{"compound": "FeGa₂S₅", "space_group": "No. 31", "method": "r²SCAN+rVV10", "formation enthalpy [eV per atom]": -0.56}
{"compound": "Be4P2Te", "space_group": "P42/nmc", "method": "diffusion Monte Carlo on cohesion (with LDA's fixed nodes)", "DMC cohesive energy [eV per atom]": 3.54}
{"compound": "Ho₂CrO₅", "space_group": "No. 62", "method": "r²SCAN+U", "volume per atom [Å3/atom]": 12.9}
{"compound": "NiIrCu", "space_group": "P4/nmm", "method": "DFT (r2SCAN)", "density ρ [g/cm³]": 14.30, "energy above the lowest-energy combination of other phases [meV/atom]": 49, "crystal binding energy relative to isolated atoms [eV per atom]": 5.19, "density of states at the Fermi level [per eV per atom]": 0.69}
{"compound": "LiCrB2O4F2", "space_group": "C2/c", "method": "r²SCAN+U", "volume per atom [Å3/atom]": 8.6}
{"compound": "Sc3Al2B3O12", "space_group": "Ia-3d", "method": "DFT (r2SCAN)", "volume per atom [Å3/atom]": 8.4}
{"compound": "Cu₅O₄F", "space_group": "No. 2", "method": "DFT (r2SCAN)", "site magnetic moment (max.) [μ_B]": 0.57, "μ_0M_s [T]": 0.00, "FM stabilisation energy against the most favourable competing order [meV per magnetic atom]": -36}
{"compound": "CrZn₃P₄", "space_group": "No. 14", "method": "r²SCAN+rVV10", "site magnetic moment (max.) [μ_B]": 2.58, "μ_0M_s [T]": 0.00, "absolute spin polarisation at the Fermi level [%]": 0.00, "FM stabilisation energy against the most favourable competing order [meV per magnetic atom]": -156}
{"compound": "AlMo₅O₉", "space_group": "No. 147", "system": "transition: Néel", "method": "HSE06 fit to orders, Monte Carlo", "T_N (HSE06, fit to magnetic configurations) [K]": 1363}
{"compound": "CsCl-type strontium telluride", "method": "r²SCAN+rVV10", "bulk modulus B0 [GPa]": 40, "observed": "SrTe (Fm-3m): bulk modulus 39.5 GPa (powder)"}
{"compound": "V₂AuGe", "space_group": "No. 123", "method": "DFT (r2SCAN)", "density ρ [g/cm³]": 10.16, "energy above the lowest-energy combination of other phases [meV/atom]": 150, "crystal binding energy relative to isolated atoms [eV per atom]": 4.34, "density of states at the Fermi level [per eV per atom]": 0.46}
{"compound": "ordered Sr₀.₆Ca₀.₄O", "space_group": "No. 12", "method": "DFT (r2SCAN)", "calculated electronic band gap [eV]": 3.93}
{"compound": "NiB3", "space_group": "P21", "method": "DFT (r2SCAN)", "formation enthalpy [eV per atom]": -0.04}
{"compound": "Ba₃ScInN₄", "space_group": "No. 2", "method": "DFT (r2SCAN)", "density ρ [g/cm³]": 5.67, "energy above the lowest-energy combination of other phases [meV/atom]": 145, "crystal binding energy relative to isolated atoms [eV per atom]": 4.37}
{"compound": "NiCuAuSe", "space_group": "No. 71", "method": "r²SCAN+rVV10", "density ρ [g/cm³]": 10.87, "energy above the lowest-energy combination of other phases [meV/atom]": 23, "crystal binding energy relative to isolated atoms [eV per atom]": 4.07, "density of states at the Fermi level [per eV per atom]": 0.19}
{"compound": "Ca₂La₆YNi₃N₉", "space_group": "No. 12", "method": "DFT (r2SCAN)", "formation enthalpy [eV per atom]": -1.25}
{"compound": "LuMnF₆", "space_group": "No. 139", "method": "r²SCAN+U", "net spin moment [μB per atom]": 0.00}
{"compound": "CoGaSe₃", "space_group": "No. 31", "system": "no spin", "method": "r²SCAN+rVV10", "density ρ [g/cm³]": 5.71, "crystal binding energy relative to isolated atoms [eV per atom]": 3.71}
{"compound": "CrVF₈", "space_group": "No. 14", "method": "r²SCAN+U+rVV10", "density ρ [g/cm³]": 3.27, "energy above the lowest-energy combination of other phases [meV/atom]": 7}
{"compound": "BaLaCu2O4", "space_group": "Pmma", "method": "hybrid DFT (HSE06)", "volume per atom [Å3/atom]": 15.6}
{"compound": "ErRuO₄", "space_group": "No. 14", "method": "DFT (r2SCAN)", "remark": "4f moments left out", "site magnetic moment (max.) [μ_B]": 1.36, "μ_0M_s [T]": 0.00, "FM stabilisation energy against the most favourable competing order [meV per magnetic atom]": -162}
{"compound": "NaMg₄", "space_group": "No. 147", "method": "DFT (r2SCAN)", "volume per atom [Å3/atom]": 25.2}
{"compound": "Cu2HfO5", "space_group": "P1", "method": "DFT (r2SCAN)", "volume per atom [Å3/atom]": 10.9}
{"compound": "sulfur(213̄1) surface", "space_group": "No. 148", "method": "r²SCAN+rVV10", "E_surf [J m⁻²]": 0.18}
{"compound": "K5AgO2S", "space_group": "P4/mmm", "method": "r²SCAN+rVV10", "net spin moment [μB per atom]": 0.00}
{"compound": "Ag4Se", "space_group": "P21/c", "method": "r²SCAN+rVV10", "density ρ [g/cm³]": 9.17, "energy above the lowest-energy combination of other phases [meV/atom]": 16, "crystal binding energy relative to isolated atoms [eV per atom]": 3.13, "density of states at the Fermi level [per eV per atom]": 0.15}
{"compound": "Nb3V2Mn7", "space_group": "R3m", "system": "u: 5.0, double counting: fixed, bands: r2scan, kelvin: 600", "method": "r²SCAN+DMFT at 600 K with U = 5 eV and a fixed double counting", "smaller of the magnetic-ion shares of the valence and conduction band edge states in DMFT, taken as 0 when no gap exists or a wide band sets it [%]": 0.00}
{"compound": "CoPd₅Ge₂Si", "space_group": "No. 38", "method": "a learned potential, harmonic, on a structure that the potential relaxed and DFT didn't", "lowest Γ-point optical phonon frequency from a machine-learned potential (negative if imaginary) [cm^-1]": 72, "ω_max(Γ) (MLIP, no LO-TO splitting) [cm^-1]": 377, "lowest vibrational wavenumber among modes that double the unit cell (machine-learned force field, negative when imaginary) [cm^-1]": -50, "largest imaginary phonon frequency from a machine-learning potential (given as negative, 0 if none) [cm^-1]": -50, "upper limit of the phonon spectrum predicted by an ML potential [cm^-1]": 433}
{"compound": "LuNi₂O₄", "space_group": "No. 227", "method": "DFT (r2SCAN)", "net spin moment [μB per atom]": 0.43}
{"compound": "Ti₂CO₂", "space_group": "No. 12", "method": "r²SCAN+rVV10", "net spin moment [μB per atom]": 0.02}
{"compound": "In₂HfGeTe₆", "space_group": "No. 146", "method": "r²SCAN+rVV10", "density ρ [g/cm³]": 6.41, "energy above the lowest-energy combination of other phases [meV/atom]": 83, "crystal binding energy relative to isolated atoms [eV per atom]": 3.55}
{"compound": "ZnNiSb₂S₅", "space_group": "No. 156", "method": "r²SCAN+rVV10", "net spin moment [μB per atom]": 0.01}